compound & symmetry & system & method & remark & V/N [Å^3/atom] & experimental value \\
\hline
Co1 Cu1 Nb1 Ni1 & Pmmm, No. 47 & - & HSE06 & - & 12.3 & - \\
Ga3 In1 La4 O12 & P-1, No. 2 & - & r2SCAN+rVV10 & - & 12.3 & - \\
Cu1 Ni1 Ti4 & P4/mmm, No. 123 & at 4 GPa & r²SCAN & - & 14.4 & - \\
Al8 Ga4 Pd1 Pt1 Y2 & I4/mmm, No. 139 & - & SevenNet-l3i5 (machine-learned potential) & - & 18.6 & - \\
Cr1 Ni9 Sc2 & P4/mmm, No. 123 & - & PET-OMat-S (machine-learned potential) & - & 12.1 & - \\
CaLa2IrO6 & R-3 & - & MACE-MPA-0 (machine-learned potential) & - & 14.1 & - \\
B3 Cr2 & Cmcm, No. 63 & -0.5% uniaxial strain along [010] & r²SCAN & - & 7.7 & unstrained B3 Cr2 (Cmcm): volume 8.10 Å³/atom (diffraction) \\
Pd2 Si2 Ti1 Zr1 & R3m, No. 160 & - & r²SCAN & - & 17.7 & - \\
As3 Cd1 In2 P1 Sn1 & Cc, No. 9 & - & PBEsol & - & 27.4 & - \\
As5 Ga1 In4 & I-4, No. 82 & - & SevenNet-l3i5+D3(BJ) (machine-learned potential) & - & 27.4 & - \\
hcp Rh & P63/mmc, No. 194 & - & GFN1-xTB (tight binding) & - & 14.4 & Rh (Fm-3m): volume 13.75 Å³/atom (diffraction) \\
Ni1 Pd3 Zn2 & P4/mmm, No. 123 & - & PBEsol & - & 13.3 & - \\
Al5 Co4 Mo1 & P4/mmm, No. 123 & -2.4% biaxial strain in the (001) plane & HSE03 & - & 11.8 & - \\
Al3 Zr2 & Fdd2, No. 43 & -3% biaxial strain in the (001) plane & EAM (force field) & - & 19.6 & - \\
Cu6 S4 Se3 Te1 V2 & Cm, No. 8 & -0.5% biaxial strain in the (001) plane & r²SCAN & - & 20.9 & - \\
Ca1 O3 Se1 & P21/c, No. 14 & +0.75% biaxial strain in the (010) plane & r²SCAN & - & 14.4 & - \\
V3AlN & Cmcm & - & PBEsol & - & 11.8 & - \\
Hg1 Pb1 Se2 & P-3m1, No. 164 & - & r²SCAN & - & 26.9 & - \\
Xe & P63/mmc & - & rVV10 & doubtful: two programs disagree under rVV10 & 54.4 & - \\
Cr1 Pt1 & P4/mmm, No. 123 & -2% uniaxial strain along [001] & mBEEF & - & 13.7 & - \\
Ag2 Cd1 Ge1 S3 Se1 & Cm, No. 8 & - & PBEsol & - & 23.0 & - \\
half-Heusler NbIrGe & - & - & PET-OMat-S (machine-learned potential) & - & 18.3 & NbIrGe (Pnma): volume 15.52 Å³/atom (diffraction) \\
Cl7 Fe1 Te1 & P1, No. 1 & - & rev-vdW-DF2 & - & 27.7 & volume 29.35 Å³/atom (diffraction) \\
Pt2Al3 & P-3m1 & +2.4% uniaxial strain along [0001] & PBEsol & - & 16.0 & - \\